Calculated properties

Within PW91, AlBiO4 (space group P3221) is found to have a calculated band gap of 1.29 eV. h-tungsten trioxide (space group P6/mmm) was studied in r2SCAN, where its cell volume per atom equals 15.0 Å³/atom. Experiment gives it a volume of 14.99 Å³/atom (diffraction). NaSr2CBr (space group P4mm) (uniaxially strained by +1.5% along [100], zero transverse strain) was studied in PBE, where its nearest-neighbor distance averaged over all atoms equals 2.740 Å, its shortest Br–neighbor distance in the first coordination shell equals 3.217 Å and its largest Br–ligand distance in the first coordination shell equals 3.242 Å. TaNbN2 (space group P3m1) was studied in PET-OMat-S (machine-learned potential) (remark: without LO-TO splitting), where its maximum zone-center phonon frequency (no LO-TO splitting) equals 665 cm^-1. ZrGe3O8 (space group C222) (-2% biaxial strain in the (100) plane) was studied in PBE, where its hole conductivity effective mass (directional harmonic mean) equals 2.654 m₀, its energy difference ΔE with respect to the unstrained lattice equals 6.534 meV/atom and its half-trace of the in-plane stress tensor (compression negative) equals -4.365 GPa. Within PBE+U, In4Cr3FeO8 (space group R-3m) is found to have a magnetic moment per atom of 0.25 μ_B/atom. Within LDA, Ba2AgAuP2 (space group P-6m2) is found to have a formation energy from the elements of -0.88 eV/atom. Within revPBE+D3(BJ), NaInSe2 (space group R-3m) (remark: without LO-TO splitting) is found to have a maximum zone-center phonon frequency (no LO-TO splitting) of 217 cm^-1. Within LDA, RuCo4Si10 (space group Immm) (remark: doubtful: it includes the strain energy of another functional's geometry) is found to have a formation energy from the elements of -0.53 eV/atom. Ta3Hf2C5 (space group I4/mmm) was studied in r2SCAN, where its calculated density equals 13.72 g/cc, its nearest-neighbor distance averaged over all atoms equals 2.235 Å, its lattice parameter a equals 3.205 Å, its unit cell dimension c equals 22.61 Å and its mean distance d_avg of the 6 nearest atoms from the Hf site equals 2.281 Å. Within PET-OMat-S (machine-learned potential), Hf4NbN5 (space group I4/mmm) is found to have a cell volume per atom of 11.5 Å³/atom. Within SevenNet-0 (machine-learned potential), Zr2NO (space group R-3m) is found to have a polycrystalline shear modulus in the Voigt-Reuss-Hill approximation of 48.28 GPa, an E_VRH of 134.2 GPa, a C11 of 278.1 GPa, a C12 of 170.6 GPa, a C13 of 176.5 GPa and a C33 of 228.4 GPa. Si3CSn2 (space group P3m1) (+4.5% biaxial strain in the (0001) plane) was studied in r2SCAN, where its energy difference ΔE with respect to the unstrained lattice equals 44.98 meV/atom and its half-trace of the in-plane stress tensor (compression negative) equals 7.085 GPa. Within GFN1-xTB (tight binding), CuAu-ordered Ga2PAs (+1% biaxial strain in (001), no Poisson relaxation) is found to have an energy difference ΔE with respect to the unstrained lattice of 1.996 meV/atom and a half-trace of the in-plane stress tensor (compression negative) of 1.348 GPa. Within PET-OMat-S (machine-learned potential), CdZn3STe3 (space group Pm) (+1% isotropic strain within the (001) plane) is found to have an energy difference ΔE with respect to the unstrained lattice of 1.331 meV/atom and a half-trace of the in-plane stress tensor (compression negative) of 0.726 GPa. Within PBEsol, B2 nickel monoaluminide is found to have a calculated density of 6.064 g/cc, a nearest-neighbor distance averaged over all atoms of 2.479 Å, a lattice parameter a of 2.863 Å and a mean distance d_avg of the 8 nearest atoms from the Ni site of 2.479 Å. As measured, NiAl (Pm-3m) has a density of 5.86 g/cm³ and a = 2.887 Å (B2 (CsCl type), stoichiometric). Sr2TiSnO6 (space group P4mm) (+0.75% isotropic strain within the (001) plane) was studied in LDA (remark: doubtful), where its electron effective mass equals 2.90 m₀. Mg4Te3S (space group Cm) was studied in PBEsol, where its electron effective mass equals 0.24 m₀. Within r2SCAN, NbRh (space group Pmma) (+1% uniaxial strain along [010]) is found to have an average DOS within approximately ±0.2 eV of the Fermi level of 0.976 states/eV per atom, an average band velocity magnitude at EF of 4.093 10⁵ m/s, an energy difference ΔE with respect to the unstrained lattice of 1.516 meV/atom and a uniaxial stress (+ tensile, − compressive) of 2.864 GPa. AlVAs2Br2 (space group I-4m2) was studied in PBE (remark: doubtful), where its average DOS within approximately ±0.2 eV of the Fermi level equals 0.940 states/eV per atom. MgZnO2 (space group P3m1) (ordered P3m1 structure with 12% unlike-atom pairs) was studied in PBEsol, where its calculated band gap equals 1.24 eV. As measured, MgZnO2 (alloy, P63mc) has a band gap of 4.5 eV (film). zirconium germanate (ZrGeO4) (space group P4/nbm) was studied in SCAN, where its electron effective mass equals 1.05 m₀. Within HSE06@PBE, CdHgZnTe3 (space group Imm2) (remark: doubtful: differences from other cells or methods may come from unequal k-meshes, smearings or other settings) is found to have a calculated direct gap Eg,dir of 1.064 eV. Within AM05, CuAu-type PtNi (16 GPa) is found to have a lowest q = 0 optical phonon frequency ν_opt (minus sign if imaginary) of 225.0 cm^-1. Within PET-OMAD-S (machine-learned potential), Cd2AsCl (space group R3m) (+1.6% isotropic strain within the (0001) plane) is found to have a lowest q = 0 optical phonon frequency ν_opt (minus sign if imaginary) of 28.98 cm^-1. Within PBEsol, zirconium titanate (ZrTiO4) (space group P21/m) (remark: doubtful: the cell's symmetry or starting geometry may have kept it from a lower structure) is found to have a calculated direct gap Eg,dir of 3.346 eV. As measured, ZrTiO4 (alloy, Pbcn) has a band gap of 3.65 eV (diffuse reflectance at room temperature). Within PBEsol, Fe3C2Ge (space group P63/mmc) is found to have a formation energy from the elements of 0.11 eV/atom. gallium antimonide (GaSb) was studied in PBEsol, where its cell volume per atom equals 28.5 Å³/atom. Within PBE, MoAg (space group Cmmm) is found to have a formation energy from the elements of 0.53 eV/atom. wurtzite GaAs (space group P63mc) (-3% biaxial strain in the (0001) plane) was studied in PBEsol+D3, where its cell volume per atom equals 21.6 Å³/atom. Experimentally, unstrained GaAs (F-43m) has a volume of 22.59 Å³/atom (diffraction). Within rSCAN, CrN (space group P63/mmc) is found to have an average DOS within approximately ±0.2 eV of the Fermi level of 0.686 states/eV per atom and an average band velocity magnitude at EF of 3.750 10⁵ m/s. Within optB88-vdW, ScGaAs2 (space group R-3m) is found to have an average DOS within approximately ±0.2 eV of the Fermi level of 0.466 states/eV per atom and an average band velocity magnitude at EF of 4.734 10⁵ m/s.